Computed values

compound; space group; theory; average volume per atom [A^3/atom]; experimental value
Cu2SiSe3; Cc; HSE06 hybrid DFT; 21.1; -
ThScB4; P6/mmm; DFT (PBEsol); 11.4; -
AgLuS2; I41md; r2SCAN+rVV10; 20.7; -
CoNi2ZnN; P4/mmm; r2SCAN meta-GGA; 10.4; -
CsBr4Cl; Cmcm; r2SCAN+rVV10; 36.0; -
RbLiI2; Pna21; r2SCAN meta-GGA; 41.6; -
Er2Pd6B; Fm-3m; r2SCAN meta-GGA; 15.9; -
Nb2Be3B; P-6m2; r2SCAN meta-GGA; 10.7; -
MAX-phase Ti2GaC; -; DFT (PBEsol); 13.3; -
Y2MgTe4; P2/m; r2SCAN+rVV10; 31.9; -
KNaB2O4; R32; r2SCAN meta-GGA; 12.7; -
CsGaH4; P42/nmc; r2SCAN meta-GGA; 20.1; -
Ba2N; P-31m; r2SCAN meta-GGA; 30.4; Ba2N (R-3m): volume = 35.03 Å³/atom (293 K, diffraction)
Cs2AgGaF6; Fm-3m; r2SCAN meta-GGA; 17.0; -
Li2LaCu2Si2; R-3m; r2SCAN meta-GGA; 17.4; -
RbLiCl2; Cmcm; r2SCAN meta-GGA; 26.8; -